| formula | symmetry | system | experiment | theory | remark | result |
|---|---|---|---|---|---|---|
| MoVSe4 | Cmmm | - | - | r2SCAN+rVV10 | - | net spin moment 0.28 μ_B/atom |
| cubic Laves phase LaIr2 | - | +1.2% axial strain in the [110] direction | - | DFT-LDA | doubtful | DOS within ~0.2 eV of E_F 0.567 states/eV per atom |
| cassiterite (SnO2) | - | +1% (001) biaxial strain | unstrained SnO2 (cassiterite, P42/mnm): static permittivity 14 (natural mineral grains) | GGA-PBE | doubtful | static relative permittivity 13.0 |
| rock-salt PbSe | Fm-3m | +1% (001) biaxial strain | unstrained PbSe (Fm-3m): volume 28.67 Å³/atom (298 K, diffraction) | r²SCAN | - | V/N 29.9 Å^3/atom |
| InScN2 | P-4m2 | +0.5% (001) biaxial strain | - | GGA-PBEsol | - | cell length a 3.517 Å; cell parameter along the c axis 4.810 Å; ρ 5.240 g/cm³; mean NN distance 2.112 Å; shortest In–neighbor distance in the first coordination shell 2.169 Å; longest In bond length in the first coordination shell 2.169 Å |
| fcc W | - | - | W (Im-3m): volume 15.85 Å³/atom (298 K, diffraction) | TPSS | - | V/N 16.3 Å^3/atom |
| LaAlO3 | P3m1 | - | LaAlO3 (perovskite, R-3c): formation enthalpy -3.7345 eV/atom (298 K) | RPBE | - | formation energy per atom -2.64 eV per atom |
| KBiHf2O6 | Pmm2 | at 10 GPa | - | GGA-PBEsol | - | V/N 13.3 Å^3/atom |